Calculated properties

Within PBE+D3(BJ), a freestanding sheet of PtNiSe₂ (two layers, parallel, Se over Ni) is found to have a unit-cell parameter a of 3.640 Å, a mean distance to the closest neighbouring atom of 2.372 Å, a geometric thickness (center to center of the outermost atoms) of 10.17 Å and a centre-to-centre interlayer spacing of 6.493 Å. Within DFT (PBEsol), calcite-type cadmium carbonate is found to have a unit-cell parameter a of 4.951 Å, a c-axis lattice parameter of 16.22 Å, a crystallographic density Dx of 4.988 g cm⁻³, a mean distance to the closest neighbouring atom of 1.493 Å and an average distance between Cd and its 6 nearest neighbours of 2.296 Å. In the lab, it shows a = 4.92, c = 16.296 Å (X-ray powder diffraction) and a density of 5.03 g/cm³ (otavite, calculated from X-ray cell). Within DFT (PBEsol), monoclinic Sn₂GeSiO₈ in Pm is found to have a unit-cell parameter a of 4.506 Å, a unit-cell parameter b of 3.012 Å, a c-axis lattice parameter of 9.164 Å, a crystallographic density Dx of 6.224 g cm⁻³, a mean distance to the closest neighbouring atom of 1.904 Å and a β (conventional cell) of 90.45 °. A freestanding sheet of gallium(II) sulfide (GaS) (two layers, turned 180°, S over Ga) was studied in PBE+D3(BJ), where its unit-cell parameter a equals 3.587 Å, its mean distance to the closest neighbouring atom equals 2.342 Å, its geometric thickness (center to center of the outermost atoms) equals 12.37 Å and its centre-to-centre interlayer spacing equals 7.727 Å. Within DFT (r2SCAN), SiO2 in Fd-3m is found to have a unit-cell parameter a of 7.403 Å, a crystallographic density Dx of 1.968 g cm⁻³, a mean distance to the closest neighbouring atom of 1.603 Å and an average distance between Si and its 4 nearest neighbours of 1.603 Å. When it is measured, a = 7.14 Å (β-cristobalite, cubic high-temperature form) and the density is 2.2 g/cm³ (β-cristobalite). A freestanding sheet of TaSSe (two layers, parallel, Se over a hollow) was studied in PBE+D3(BJ), where its unit-cell parameter a equals 3.368 Å, its mean distance to the closest neighbouring atom equals 2.511 Å, its geometric thickness (center to center of the outermost atoms) equals 9.366 Å and its centre-to-centre interlayer spacing equals 6.117 Å. Within PBE+D3(BJ), TaWS4 in P-6m2 is found to have a unit-cell parameter a of 3.227 Å, a c-axis lattice parameter of 12.03 Å, a crystallographic density Dx of 7.545 g cm⁻³, a mean distance to the closest neighbouring atom of 2.437 Å and an average distance between S and its 3 nearest neighbours of 2.437 Å. Within PBE+D3(BJ), a freestanding sheet of BiSbSe₂Te (two layers, parallel, Se over Te) is found to have a unit-cell parameter a of 4.148 Å, a mean distance to the closest neighbouring atom of 2.900 Å, a geometric thickness (center to center of the outermost atoms) of 16.86 Å and a centre-to-centre interlayer spacing of 9.641 Å. A freestanding sheet of indium monoselenide (InSe) (two layers, turned 180°, Se over In) was studied in PBE+D3(BJ), where its unit-cell parameter a equals 4.030 Å, its mean distance to the closest neighbouring atom equals 2.662 Å, its geometric thickness (center to center of the outermost atoms) equals 13.77 Å and its centre-to-centre interlayer spacing equals 8.387 Å. tetragonal ZnCdO₂ in P4̄m2 was studied in DFT (PBEsol), where its unit-cell parameter a equals 3.366 Å, its c-axis lattice parameter equals 4.906 Å, its crystallographic density Dx equals 6.268 g cm⁻³, its mean distance to the closest neighbouring atom equals 2.036 Å and its average distance between Zn and its 4 nearest neighbours equals 1.985 Å. Within DFT (PBEsol), tetragonal SnSiC₂ in P4̄m2 is found to have a unit-cell parameter a of 3.304 Å, a c-axis lattice parameter of 4.719 Å, a crystallographic density Dx of 5.505 g cm⁻³, a mean distance to the closest neighbouring atom of 1.982 Å and an average distance between Si and its 4 nearest neighbours of 1.928 Å. Within rev-vdW-DF2, a freestanding sheet of molybdenum ditelluride (MoTe₂) (two layers, turned 180°, Te over a hollow) is found to have a unit-cell parameter a of 3.534 Å, a mean distance to the closest neighbouring atom of 2.730 Å and a geometric thickness (center to center of the outermost atoms) of 10.85 Å. Within DFT (PBE), CuPt-ordered GaAlAs₂ is found to have a unit-cell parameter a of 4.068 Å, a c-axis lattice parameter of 19.92 Å, a crystallographic density Dx of 4.303 g cm⁻³, a mean distance to the closest neighbouring atom of 2.487 Å and an average distance between Al and its 4 nearest neighbours of 2.485 Å. A sheet of WS2 (two layers, parallel, S over W) was studied in PBE+D3(BJ), where its unit-cell parameter a equals 3.158 Å, its mean distance to the closest neighbouring atom equals 2.409 Å, its geometric thickness (center to center of the outermost atoms) equals 9.219 Å and its centre-to-centre interlayer spacing equals 6.068 Å. A sheet of PtSe2 (two layers, parallel, Se over a deeper Se) was studied in PBE+D3(BJ), where its unit-cell parameter a equals 3.731 Å, its mean distance to the closest neighbouring atom equals 2.518 Å, its geometric thickness (center to center of the outermost atoms) equals 7.610 Å and its centre-to-centre interlayer spacing equals 4.979 Å. hexagonal WAl₅ in P6₃22 was studied in DFT (PBEsol), where its unit-cell parameter a equals 4.881 Å, its c-axis lattice parameter equals 8.836 Å, its crystallographic density Dx equals 5.806 g cm⁻³, its mean distance to the closest neighbouring atom equals 2.740 Å and its average distance between W and its 12 nearest neighbours equals 2.777 Å. In the lab, WAl5 (δ, hexagonal MoAl5-type) shows a density of 5.71 g/cm³ (X-ray). Within DFT (r2SCAN), tetragonal Ba₂TaSnO₆ in P4/mmm is found to have a unit-cell parameter a of 4.157 Å, a c-axis lattice parameter of 8.418 Å, a crystallographic density Dx of 7.650 g cm⁻³, a mean distance to the closest neighbouring atom of 2.215 Å and an average distance between Ba and its 12 nearest neighbours of 2.954 Å. Within DFT (PBEsol), rhombohedral InGaSbAs in R3m is found to have a unit-cell parameter a of 4.316 Å, a c-axis lattice parameter of 21.12 Å, a crystallographic density Dx of 5.572 g cm⁻³, a mean distance to the closest neighbouring atom of 2.548 Å and an average distance between Ga and its 4 nearest neighbours of 2.597 Å. Within DFT (PBE), CsSnBrCl2 in P4/mmm is found to have a unit-cell parameter a of 5.606 Å, a c-axis lattice parameter of 5.931 Å, a crystallographic density Dx of 3.585 g cm⁻³, a mean distance to the closest neighbouring atom of 3.068 Å and an average distance between Br and its 2 nearest neighbours of 2.965 Å. Within DFT (PBEsol), ZnInPS in R3m is found to have a unit-cell parameter a of 4.009 Å, a c-axis lattice parameter of 19.44 Å, a crystallographic density Dx of 4.478 g cm⁻³, a mean distance to the closest neighbouring atom of 2.390 Å and an average distance between In and its 4 nearest neighbours of 2.491 Å. cubic Ca₃Pb in Pm3̄m was studied in DFT (PBEsol), where its unit-cell parameter a equals 4.992 Å, its crystallographic density Dx equals 4.369 g cm⁻³, its mean distance to the closest neighbouring atom equals 3.530 Å and its average distance between Ca and its 12 nearest neighbours equals 3.530 Å. A freestanding sheet of MoSSe (two layers, turned 180°, S over Mo) was studied in PBE+D3(BJ), where its unit-cell parameter a equals 3.214 Å, its mean distance to the closest neighbouring atom equals 2.446 Å, its geometric thickness (center to center of the outermost atoms) equals 9.466 Å and its centre-to-centre interlayer spacing equals 6.221 Å. Within PBE+D3(BJ), a freestanding sheet of SnSeTe (two layers, parallel, Te over Se) is found to have a unit-cell parameter a of 3.930 Å, a mean distance to the closest neighbouring atom of 2.819 Å, a geometric thickness (center to center of the outermost atoms) of 10.54 Å and a centre-to-centre interlayer spacing of 7.112 Å. tetragonal germanium dioxide (GeO₂) in I4₁/amd was studied in DFT (PBEsol), where its unit-cell parameter a equals 3.722 Å, its c-axis lattice parameter equals 9.107 Å, its crystallographic density Dx equals 5.509 g cm⁻³, its mean distance to the closest neighbouring atom equals 1.878 Å and its average distance between Ge and its 6 nearest neighbours equals 1.895 Å. As measured, GeO2 (amorphous, vitreous) has a density of 3.637 g/cm³ (298 K). Within rev-vdW-DF2, a freestanding sheet of germanium carbide (GeC) (two layers, turned 180°, C over a hollow) is found to have a unit-cell parameter a of 3.230 Å, a mean distance to the closest neighbouring atom of 1.865 Å, a geometric thickness (center to center of the outermost atoms) of 3.613 Å and a centre-to-centre interlayer spacing of 3.588 Å. cubic Na₂Zn₃Te₄ in P4̄3m was studied in DFT (LDA), where its unit-cell parameter a equals 6.339 Å, its crystallographic density Dx equals 4.905 g cm⁻³, its mean distance to the closest neighbouring atom equals 2.730 Å and its average distance between Na and its 4 nearest neighbours equals 2.745 Å. A freestanding sheet of indium sulfide (In₂S₃) (two layers, parallel, S over a deeper S) was studied in PBE+D3(BJ), where its unit-cell parameter a equals 3.806 Å, its mean distance to the closest neighbouring atom equals 2.583 Å, its geometric thickness (center to center of the outermost atoms) equals 14.88 Å and its centre-to-centre interlayer spacing equals 8.832 Å. A freestanding sheet of In₂TeSe (two layers, turned 180°, Se over In) was studied in PBE+D3(BJ), where its unit-cell parameter a equals 4.159 Å, its mean distance to the closest neighbouring atom equals 2.747 Å, its geometric thickness (center to center of the outermost atoms) equals 14.07 Å and its centre-to-centre interlayer spacing equals 8.591 Å. Within DFT (PBE), cubic perovskite MgAgF₃ is found to have a unit-cell parameter a of 3.978 Å, a crystallographic density Dx of 4.991 g cm⁻³, a mean distance to the closest neighbouring atom of 2.154 Å and an average distance between Ag and its 12 nearest neighbours of 2.813 Å. In experiments on it, a = 3.918 Å (powder). tetragonal ScInAlN₃ in I4mm was studied in DFT (PBEsol), where its unit-cell parameter a equals 3.153 Å, its c-axis lattice parameter equals 13.14 Å, its crystallographic density Dx equals 5.818 g cm⁻³, its mean distance to the closest neighbouring atom equals 2.078 Å and its average distance between In and its 6 nearest neighbours equals 2.248 Å. Within DFT (r2SCAN), rutile vanadium dioxide is found to have a unit-cell parameter a of 4.545 Å, a c-axis lattice parameter of 2.836 Å, a crystallographic density Dx of 4.702 g cm⁻³, a mean distance to the closest neighbouring atom of 1.914 Å and an average distance between V and its 6 nearest neighbours of 1.919 Å. When it is measured, a = 4.53, c = 2.869 Å (rutile, high-temperature tetragonal phase) and the density is 4.65 g/cm³ (C4 (rutile type)). Ga3AsSb2 in P3m1 was studied in DFT (PBE), where its unit-cell parameter a equals 4.292 Å, its c-axis lattice parameter equals 10.50 Å, its crystallographic density Dx equals 5.229 g cm⁻³, its mean distance to the closest neighbouring atom equals 2.588 Å and its average distance between Ga and its 4 nearest neighbours equals 2.629 Å.